DFT results

RbThTiS4 (P4/nmm) by HSE06 -> calculated smallest direct band-gap energy E<sub>g</sub>,dir 1.84 eV, density 4.48 g/cm^3, decomposition energy (negative if stable) 40 meV per atom
Cs<sub>3</sub>Ag<sub>3</sub>Bi<sub>2</sub> intermetallic (#64) by HSE06 -> calculated smallest direct band-gap energy E<sub>g</sub>,dir 1.60 eV, calculated band gap including spin-orbit coupling 1.24 eV
Zn<sub>2</sub>NCl (#33) by HSE06 -> calculated smallest direct band-gap energy E<sub>g</sub>,dir 3.56 eV, density 4.27 g/cm^3, decomposition energy (negative if stable) -67 meV per atom; vs observed: band gap = 3.21 eV
copper ruthenium oxide (Cu<sub>3</sub>RuO<sub>5</sub>) (#10) by r2SCAN -> calculated smallest direct band-gap energy E<sub>g</sub>,dir 0.14 eV
URb<sub>3</sub>Te<sub>4</sub> (No. 13) by HSE06 -> calculated smallest direct band-gap energy E<sub>g</sub>,dir 1.37 eV
dysprosium vanadate (#125) by HSE06 (remark: 4f levels left out) -> calculated smallest direct band-gap energy E<sub>g</sub>,dir 3.75 eV; vs observed: DyVO4 (I41/amd): band gap = 3.72 eV (powder, diffuse reflectance)
SrFeAsO (#44) by r2SCAN -> calculated smallest direct band-gap energy E<sub>g</sub>,dir 0.08 eV
Rb<sub>7</sub>K<sub>2</sub>Pt<sub>2</sub>C<sub>4</sub>I<sub>5</sub> (#12) by HSE06 -> calculated smallest direct band-gap energy E<sub>g</sub>,dir 1.82 eV
Ni<sub>8</sub>MnAlO<sub>8</sub>(BO<sub>3</sub>)<sub>2</sub> (#6) by HSE06 -> calculated smallest direct band-gap energy E<sub>g</sub>,dir 1.22 eV, density 5.55 g/cm^3, decomposition energy (negative if stable) 42 meV per atom
phosphorus pentoxide (#5) by r2SCAN -> calculated smallest direct band-gap energy E<sub>g</sub>,dir 5.99 eV
ilmenite-type silver antimonate by HSE06 -> calculated smallest direct band-gap energy E<sub>g</sub>,dir 1.83 eV, calculated band gap including spin-orbit coupling 1.76 eV; vs observed: optical gap = 2.5 eV (at room temperature, by spectroscopic ellipsometry, on a pressed pellet); AgSbO3 (Fd-3m): band gap = 2.3 eV (powder, spectroscopic ellipsometry)
palladium metaarsenate (#162) by HSE06 -> calculated smallest direct band-gap energy E<sub>g</sub>,dir 3.57 eV, density 6.17 g/cm^3, decomposition energy (negative if stable) -21 meV per atom
AcBiOS<sub>2</sub> (#129) by HSE06 -> calculated smallest direct band-gap energy E<sub>g</sub>,dir 1.30 eV
Ti<sub>2</sub>P<sub>4</sub>TeSe<sub>11</sub> (#1) by r²SCANh -> calculated smallest direct band-gap energy E<sub>g</sub>,dir 1.87 eV, calculated band gap including spin-orbit coupling 1.79 eV, density 3.71 g/cm^3, decomposition energy (negative if stable) 17 meV per atom
Al<sub>2</sub>GaInMn<sub>2</sub>Te<sub>6</sub>Se<sub>2</sub> (No. 6) by HSE06 -> calculated smallest direct band-gap energy E<sub>g</sub>,dir 1.23 eV
YAl4N5 (Cmc21) by r2SCAN -> calculated smallest direct band-gap energy E<sub>g</sub>,dir 2.54 eV
RuWO6 (C2/m) by r²SCAN+rVV10 -> calculated smallest direct band-gap energy E<sub>g</sub>,dir 0.20 eV
AlP<sub>3</sub>O<sub>6</sub>N<sub>2</sub> (#5) by HSE06 -> calculated smallest direct band-gap energy E<sub>g</sub>,dir 6.96 eV
SrSiO3 (Pm-3m) by r2SCAN -> calculated smallest direct band-gap energy E<sub>g</sub>,dir 4.48 eV
ScS2 (P2) by r²SCAN+rVV10 -> calculated smallest direct band-gap energy E<sub>g</sub>,dir 1.07 eV
strontium zinc sulfide (SrZnS<sub>2</sub>) (#62) by HSE06 -> calculated smallest direct band-gap energy E<sub>g</sub>,dir 3.44 eV
bismuth tin chloride (BiSnCl<sub>5</sub>) (#29) by r²SCAN+rVV10 -> calculated smallest direct band-gap energy E<sub>g</sub>,dir 3.06 eV
Sc<sub>3</sub>CHS<sub>2</sub> (#160) by HSE06 -> calculated smallest direct band-gap energy E<sub>g</sub>,dir 1.77 eV
KSbS<sub>2</sub> (#15) by r²SCAN+rVV10 -> calculated smallest direct band-gap energy E<sub>g</sub>,dir 1.78 eV; vs observed: band gap = 1.67 eV (polycrystal, 300 K, database entry flagged as not calculated)
Y<sub>3</sub>SiN<sub>4</sub>F (#186) by HSE06 -> calculated smallest direct band-gap energy E<sub>g</sub>,dir 3.33 eV
yttrium ruthenium oxide (YRuO<sub>4</sub>) (#14) by HSE06 -> calculated smallest direct band-gap energy E<sub>g</sub>,dir 1.93 eV, density 5.92 g/cm^3, decomposition energy (negative if stable) 20 meV per atom
barium gold sulfide (BaAu<sub>2</sub>S<sub>2</sub>) (#141) by r2SCAN -> calculated smallest direct band-gap energy E<sub>g</sub>,dir 1.90 eV; vs observed: optical gap = 2.49 eV (at an unstated temperature)
GeMoO<sub>5</sub> (#2), spin polarization neglected by r²SCAN+rVV10 -> calculated smallest direct band-gap energy E<sub>g</sub>,dir 1.02 eV
lithium perrhenate (#12) by r2SCAN -> calculated smallest direct band-gap energy E<sub>g</sub>,dir 4.41 eV
tribarium tungstate (#225) by HSE06 -> calculated smallest direct band-gap energy E<sub>g</sub>,dir 4.13 eV
Al<sub>2</sub>SiO<sub>5</sub> (#58) by HSE06 -> calculated smallest direct band-gap energy E<sub>g</sub>,dir 6.86 eV, density 3.15 g/cm^3, decomposition energy (negative if stable) -3 meV per atom; vs observed: band gap = 9.2 eV (andalusite, 300 K, normal-incidence specular reflectance), density = 3.1426 g/cm³ (andalusite, from X-ray cell)
BiCrGeO<sub>5</sub> (#55) by r²SCAN+U -> calculated smallest direct band-gap energy E<sub>g</sub>,dir 1.79 eV